We ran PET-OMat-S (machine-learned potential) on orthorhombic CoPt₆Fe₅ (Cmmm) (remark: without LO-TO splitting) and found that its highest-frequency Γ mode without LO–TO splitting is 251 cm^-1.
When tetragonal MgBaSbH (P4/nmm) is calculated with SevenNet-0 (machine-learned potential) (remark: without LO-TO splitting), the highest-frequency Γ mode without LO–TO splitting is 781 cm^-1.
When trigonal Hg₆S₅Se (P31m) is calculated with Stillinger-Weber (force field) (remark: without LO-TO splitting), the highest-frequency Γ mode without LO–TO splitting is 347 cm^-1.
We ran HSE06 hybrid DFT on tetragonal Cd₂Zn₄Mn (I4/mmm) (remark: not the ground state; without LO-TO splitting) and found that its highest-frequency Γ mode without LO–TO splitting is 217 cm^-1.
When orthorhombic TiSe₅ (Cmcm) is calculated with PET-MAD-S 1.6+D3(BJ) (machine-learned potential) (remark: without LO-TO splitting), the highest-frequency Γ mode without LO–TO splitting is 335 cm^-1.
When triclinic BiHfSr₂O₆ (P1̄) is calculated with SevenNet-0 (machine-learned potential) (remark: without LO-TO splitting), the highest-frequency Γ mode without LO–TO splitting is 691 cm^-1.
When monoclinic La₅Ge₄ (C2/m) is calculated with PET-OMAD-S (machine-learned potential) (remark: without LO-TO splitting), the highest-frequency Γ mode without LO–TO splitting is 172 cm^-1.
We ran EAM (force field) on orthorhombic Co₅NiMoTi (Pmm2) (remark: without LO-TO splitting) and found that its highest-frequency Γ mode without LO–TO splitting is 320 cm^-1.
We ran SevenNet-0 (machine-learned potential) on monoclinic V₂LaO₆ (C2/m) (remark: doubtful: it relaxed to a cell whose proportions differ from the given one's by over 8%; without LO-TO splitting) and found that its highest-frequency Γ mode without LO–TO splitting is 886 cm^-1.
We ran rVV10 on C8H28F6N2O4V2 (P-1) (remark: without LO-TO splitting) and found that its highest-frequency Γ mode without LO–TO splitting is 3211 cm^-1.
We ran HSE06+D3(BJ) on triclinic C₁₈H₁₈Br₂N₂O₂ (P1̄) (at 2 GPa) (remark: without LO-TO splitting) and found that its highest-frequency Γ mode without LO–TO splitting is 3446 cm^-1.
We ran GGA-PBEsol on cubic AuRuP (F4̄3m) (remark: without LO-TO splitting) and found that its highest-frequency Γ mode without LO–TO splitting is 286 cm^-1.
When VRe8 (I4/mmm) is calculated with GGA-PBEsol (remark: without LO-TO splitting), the highest-frequency Γ mode without LO–TO splitting is 242 cm^-1.
In experiments on C2H3N (P21/c) at ambient pressure, the highest zone-centre phonon is 3000 cm⁻¹ (81 K, infrared transmission). We ran r²SCAN+D3(BJ) on monoclinic MeCN (P2₁/c) (at 1.5 GPa) (remark: without LO-TO splitting) and found that its highest-frequency Γ mode without LO–TO splitting is 3139 cm^-1.
When cubic TiPbBa₂O₆ (Fm3̄m) (+1% biaxial strain in the (001) plane) is calculated with GGA-PBEsol (remark: without LO-TO splitting), the highest-frequency Γ mode without LO–TO splitting is 718 cm^-1.
We ran HSE06+D3(BJ) on perfluoronaphthalene (C₁₀F₈) (at 1.5 GPa) (remark: without LO-TO splitting) and found that its highest-frequency Γ mode without LO–TO splitting is 1735 cm^-1.